DFT results

AlB2-type ZrB2, tantalum substitutional on zirconium, 1 out of 8 by MS2 -> density of states N(E) averaged over approximately EF ± 0.4 eV 0.141 states/eV per atom
orthorhombic RuTiCaBaO6 (Pmmm, No. 47) by RPBE+U -> density of states N(E) averaged over approximately EF ± 0.4 eV 0.345 states/eV per atom
Ga2Al2N2AsP (P2), Sb substituting for P, 1 in 4 by r²SCAN (remark: doubtful) -> density of states N(E) averaged over approximately EF ± 0.4 eV 0.089 states/eV per atom
orthorhombic WTaO4 (Cmmm, No. 65), neutral tungsten antisite on the tantalum site, 24-site supercell by LAK -> density of states N(E) averaged over approximately EF ± 0.4 eV 0.277 states/eV per atom
cubic Al4GaCuO8 (F-43m, No. 216), neutral lithium interstitial defect, 28-site supercell by LDA -> density of states N(E) averaged over approximately EF ± 0.4 eV 0.067 states/eV per atom
monoclinic Hf3CN2 (P2/m, No. 10), sulfur substitutional on nitrogen (site 2 of 3), 1 out of 8 by LDA -> density of states N(E) averaged over approximately EF ± 0.4 eV 0.267 states/eV per atom
orthorhombic PtGe2 (Pnnm, No. 58), neutral platinum antisite on the germanium site, 24-site supercell by WC -> density of states N(E) averaged over approximately EF ± 0.4 eV 0.410 states/eV per atom
Ir2AlSi2 (P-3m1), Cu substituting for Ir, 25% Cu by PBEsol -> density of states N(E) averaged over approximately EF ± 0.4 eV 0.292 states/eV per atom
orthorhombic Ni8CoFe3 (Pmmm, No. 47), aluminum substitutional on nickel (site 2 of 5), 12.5% Al-doped by WC -> density of states N(E) averaged over approximately EF ± 0.4 eV 0.904 states/eV per atom, spin polarisation in the vicinity of the Fermi level -52.69 %, maximum local spin moment 2.844 μ_B
WTi3C4 (R-3m), neutral C interstitial, 32-atom cell by LDA -> density of states N(E) averaged over approximately EF ± 0.4 eV 0.296 states/eV per atom
cubic InIr3 (Pm-3m, No. 221), cadmium substitutional on indium, 1 out of 8 by PBEsol -> density of states N(E) averaged over approximately EF ± 0.4 eV 0.991 states/eV per atom
hexagonal MoCrCN (P-6m2, No. 187), neutral molybdenum-site vacancy, 32-site supercell by r²SCAN -> density of states N(E) averaged over approximately EF ± 0.4 eV 0.367 states/eV per atom
B2 AlRu, neutral aluminum-site vacancy, 32-site supercell by LDA -> density of states N(E) averaged over approximately EF ± 0.4 eV 0.846 states/eV per atom
A15 AlNb3 by PBEsol -> density of states N(E) averaged over approximately EF ± 0.4 eV 1.285 states/eV per atom, Γ-point frequency of the computational cell's topmost phonon branch 297.8 cm⁻¹
trigonal WSiC2 (P3m1, No. 156), boron substitutional on carbon (next to 3 Si and 1 W), 1 out of 18 by PBEsol -> density of states N(E) averaged over approximately EF ± 0.4 eV 0.268 states/eV per atom
YFe3 (R-3m) by PBEsol -> density of states N(E) averaged over approximately EF ± 0.4 eV 1.038 states/eV per atom, spin polarisation in the vicinity of the Fermi level -11.29 %, maximum local spin moment 1.951 μ_B [measured: ordered moment 1.77 μB (polycrystal, for Fe, 2 K, mean over Fe sites)]
trigonal Sn6C5Ge (P3m1, No. 156), nitrogen substitutional on carbon (site 2 of 5), 20% N-doped by rev-vdW-DF2 (remark: doubtful: the average over energy may be far from the value at the Fermi level itself, and can even change the other way) -> density of states N(E) averaged over approximately EF ± 0.4 eV 0.287 states/eV per atom
delta-SnAu, (11-20) surface plane, 6.5 Å thick layer by LDA (VWN) -> density of states N(E) averaged over approximately EF ± 0.4 eV 0.586 states/eV per atom
rutile RuO2, bismuth substitutional on ruthenium, 25% Bi-doped by AM05 -> density of states N(E) averaged over approximately EF ± 0.4 eV 0.643 states/eV per atom
WPtPd (Imm2), neutral Pd-on-W antisite, under -1.2% of biaxial strain in the (001) plane (on the ordered crystal's own axes), 27-atom cell by r²SCAN -> density of states N(E) averaged over approximately EF ± 0.4 eV 0.593 states/eV per atom
tetragonal BiYSe2 (P4/mmm, No. 123) by PBEsol -> density of states N(E) averaged over approximately EF ± 0.4 eV 0.578 states/eV per atom, mixing enthalpy with respect to Fm-3m BiSe and Fm-3m YSe 108.1 meV/atom
rhombohedral MoW5NbTa (R3m, No. 160), neutral tungsten-site vacancy (next to 1 Mo, 1 Nb, 3 Ta and 9 W), 32-site supercell by rVV10 -> density of states N(E) averaged over approximately EF ± 0.4 eV 0.561 states/eV per atom
monoclinic SnNbSeS3 (Pm, No. 6) by PBE+D3(BJ) -> density of states N(E) averaged over approximately EF ± 0.4 eV 0.361 states/eV per atom, mixing enthalpy with respect to P2/m NbSnS4 and P2/m NbSnSe4 -1.294 meV/atom
tetragonal Zr2CN (P4/mmm, No. 123) by PBEsol -> density of states N(E) averaged over approximately EF ± 0.4 eV 0.248 states/eV per atom, mixing enthalpy with respect to Fm-3m ZrN and Fm-3m ZrC -45.56 meV/atom